## Cl6 Rb2 Sb1 in Fm-3m, No. 225, (111)-oriented surface, t_film = 5.8 Å
r2SCAN+rVV10 results
computed energy gap: 0.00 eV

## Ba1 Na2 O4 Sn1 in P-1, No. 2
HSE06@PBE results
computed energy gap: 3.24 eV

## CdCl2-type CdBr2, atomically thin sheet, thickness of 3 layers
MS2 results
computed energy gap: 3.57 eV
measured: bulk CdBr2 (R-3m): band gap 4.47 eV

## rock-salt AgCl in Fm-3m, (001) surface, 21.8 Å film
PBE0@PBE results
computed energy gap: 3.17 eV
measured: bulk AgCl (Fm-3m): band gap 3.2 eV (298 K)

## rutile (TiO2), (110)-oriented surface, t_film = 13.0 Å
PBE0+D3(BJ)-ATM results
computed energy gap: 4.43 eV
measured: bulk TiO2 (rutile, P42/mnm): band gap 3.0 eV

## As1 In6 P2 Sb3 in P31m, No. 157
optB88-vdW results
computed energy gap: 0.00 eV

## orthorhombic MgGeN2, (100)-oriented surface, t_film = 11.0 Å
PBE+D3 results
computed energy gap: 1.40 eV
measured: MgGeN2 (Pna21): band gap 4.28 eV (film, optical transmittance)

## orthorhombic GeSe, atomically thin sheet, thickness 1 layer
HSE06@PBE results
computed energy gap: 1.61 eV
measured: GeSe (Pnma): band gap 1.26 eV (nanostructure, 4 layers, diffuse reflectance)